DFT results

(021) Bi<sub>2</sub>Ca<sub>3</sub>O surface (Cmcm, orthorhombic) by r²SCAN => electron work function 3.9 eV
(21-30) IrTiZn surface (P6<sub>3</sub>/mmc, hexagonal) by r²SCAN => electron work function 4.0 eV
(101) FeSi<sub>2</sub> surface (Cmce, orthorhombic), spin-unpolarized by r²SCAN => electron work function 4.9 eV; vs measured: FeSi2 (Cmce): work function = 4.7 eV (film, ultraviolet photoelectron spectroscopy)
(113) Al<sub>2</sub>Pd<sub>13</sub> surface (P-1, triclinic) by r²SCAN => electron work function 5.0 eV
(01-11) As<sub>2</sub>CoNi surface (P-3m1, trigonal) by r²SCAN => electron work function 4.9 eV
(001) Ir<sub>3</sub>O<sub>8</sub>Ru surface (Immm, orthorhombic) by r²SCAN => electron work function 6.0 eV
(111) LaPt<sub>2</sub>Si<sub>2</sub> surface (P4/nmm, tetragonal) by r²SCAN+rVV10 => electron work function 4.0 eV
(011) CY<sub>3</sub> surface (Immm, orthorhombic) by r²SCAN+D4 => electron work function 2.9 eV
NbMo (Cmmm), (131) surface by r²SCAN => electron work function 3.9 eV
(112) PdSiTi surface (Pnma, orthorhombic) by r²SCAN => electron work function 4.5 eV
(10-11) Au<sub>2</sub>Nb surface (P6/mmm, hexagonal) by r²SCAN => electron work function 4.7 eV
La2SbTe3 (P4/nmm), (111) surface by r²SCAN+rVV10 => electron work function 3.9 eV
(331) MgZr<sub>8</sub> surface (Cmcm, orthorhombic) by PBEsol => electron work function 3.9 eV
(001) DyMn<sub>2</sub>Si<sub>2</sub> surface (I4/mmm, tetragonal) by r²SCAN => electron work function 2.9 eV
(101) NiTa<sub>5</sub> surface (C2/m, monoclinic), spin-unpolarized by r²SCAN => electron work function 4.6 eV
La2MgCo2 (P4/mbm), (210) surface by r²SCAN => electron work function 3.0 eV
(10-12) Ni<sub>3</sub>SiZr<sub>2</sub> surface (P6<sub>3</sub>/mmc, hexagonal), spin-unpolarized by PBEsol => electron work function 3.5 eV
(10-12) NSnTi<sub>2</sub> surface (P6<sub>3</sub>/mmc, hexagonal) by r²SCAN => electron work function 3.5 eV
(210) CeIrSi surface (P2<sub>1</sub>3, cubic) by r²SCAN => electron work function 3.7 eV
(10-10) CdN<sub>2</sub>Ti<sub>3</sub> surface (P6<sub>3</sub>/mmc, hexagonal) by LDA => electron work function 4.0 eV
(212) CoRhTi<sub>2</sub> surface (P4/mmm, tetragonal) by r²SCAN => electron work function 3.8 eV
(101) B<sub>4</sub>CoLu surface (Pbam, orthorhombic), spin-unpolarized by r²SCAN => electron work function 3.8 eV
(015) C<sub>2</sub>InV<sub>5</sub> surface (Immm, orthorhombic) by r²SCAN => electron work function 4.0 eV
(210) NiSiW surface (Pnma, orthorhombic), spin-unpolarized by r²SCAN => electron work function 4.9 eV
(101) SbSc<sub>5</sub>Te<sub>5</sub> surface (C2/m, monoclinic) by r²SCAN => electron work function 3.8 eV
Mg2Zr2Ti (I4/mmm), (001) surface by r²SCAN => electron work function 3.6 eV
Sc2W3Si4 (Pnma), (101) surface by r²SCAN => electron work function 3.8 eV
(210) Au<sub>4</sub>Pd<sub>4</sub>Sc surface (I4/mmm, tetragonal) by r²SCAN => electron work function 4.8 eV
Ta3Ga2N (P4132), (110) surface by r²SCAN => electron work function 4.2 eV
Y2AuS (Cmcm), (010) surface by r²SCAN => electron work function 2.4 eV
(51-1) Co<sub>2</sub>Fe<sub>8</sub>Ga surface (C2/m, monoclinic) by r²SCAN => electron work function 4.8 eV
(001) Os<sub>2</sub>Si<sub>2</sub>Tm surface (I4/mmm, tetragonal) by r²SCAN => electron work function 2.7 eV